Computed values

| formula | symmetry | system | observed | method | remark | result |
|---|---|---|---|---|---|---|
| rhombohedral Li7TaO6 | R3 | [0001], [11-20] shear strain component = +2.25% | - | DSH | - | calculated band gap 7.75 eV |
| trigonal PbCd2Se3 | P3m1 | - | - | PBEsol | - | volume 31.3 Å³ per atom |
| C28H32CdO9 | C2 | - | a = 28.998, b = 5.76, c = 8.162 Å (295 K, X-ray diffraction, on the paper's own axes) | r²SCAN+D3(BJ) | - | lattice constant a 29.68 Å; lattice constant b 5.629 Å; lattice constant c 7.625 Å; density 1.635 g/cm³; mean distance to the nearest neighbour 1.146 Å; β of the conventional cell 94.83 ° |
| monoclinic RuFeP2 | P21/m | +0.5% biaxial strain parallel to (001) | - | r²SCAN-L | - | density of states within about 0.2 eV of the Fermi level 0.381 states/eV per atom; spin polarisation near the Fermi level -24.71 %; largest spin moment on one atom 0.468 μB |
| Li14Mn2O9 | P-3 | +3% biaxial strain in the (0001) plane | - | AM05 | - | net moment 0.40 μB per atom |
| cubic LaCu5 | F-43m | - | - | r2SCAN | - | bulk modulus 107 GPa |
| SnSi4Ge4C | Cm | - | - | GFN1-xTB (tight binding) | - | volume 20.7 Å³ per atom |
| tetragonal PbSnO3 | I4/mcm | - | PbSnO3 (Fd-3m): volume = 15.39 Å³/atom (diffraction) | r2SCAN | - | volume 13.5 Å³ per atom |
| tetragonal In2GaAl2N5 | I-4m2 | - | - | r2SCAN | - | volume 12.5 Å³ per atom |
| Sr2CN2H2 | P-3m1 | - | - | HSE06 | - | calculated band gap 4.15 eV |
| trigonal CaBPO5 | P3121 | - | - | HSE06+BSE | - | refractive index at 589 nm with excitons 1.683 |
| hexagonal Co2B | P63/mmc | lattice parameters set to Pt2B values | - | r2SCAN | - | density of states within about 0.2 eV of the Fermi level 0.703 states/eV per atom; spin polarisation near the Fermi level -49.84 %; elastic constant C11 -183.4 GPa; elastic constant C12 112.3 GPa; elastic constant C13 -45.50 GPa; elastic constant C33 -85.37 GPa |
| BaB2O4 | R3c | +2% uniaxial strain along [0001] | unstrained BaB2O4 (β, R3c): static permittivity = 6.7 (single crystal, in the basal plane, unclamped) | r2SCAN | - | static permittivity 7.8 |
| SrCaFeGeO6 | F-43m | - | - | AM05 | - | net moment 0.38 μB per atom |
| triclinic AgGaClBr3 | P1 | - | - | HSE06 | doubtful: it includes the strain energy of another functional's geometry | energy of formation -0.93 eV per atom |
| orthorhombic TaAg6Al5 | Cmmm | - | - | HSE06 | - | calculated band gap 0.00 eV |
| Mg3HgS4 | P-43m | - | - | LC-ωPBE | - | volume 22.8 Å³ per atom |
| La2Pd2Cd | P4/mbm | - | - | HSE06 | doubtful: it includes the strain energy of another functional's geometry | energy of formation -0.90 eV per atom |
| tetragonal Be2GeSiAs4 | I-4 | - | - | PBEsol | - | mean electron mass 0.30 electron masses |
| triclinic Sn2BiSbTe5 | P1 | - | - | PBEsol | - | volume 33.1 Å³ per atom |
| La2AsBi | P4/mmm | on the lattice of Y2AsBi | - | LDA | - | calculated band gap 0.00 eV |
| tetragonal ScAgCr2O8 | I-4m2 | 12 GPa | - | revM06 | - | calculated band gap 3.17 eV |
| hexagonal Mn3GeSn2 | P6/mmm | NM calculation | - | PBEsol | - | volume 16.2 Å³ per atom |
| trigonal LuAlSi2 | P-3m1 | - | - | r2SCAN | - | bulk modulus 88 GPa |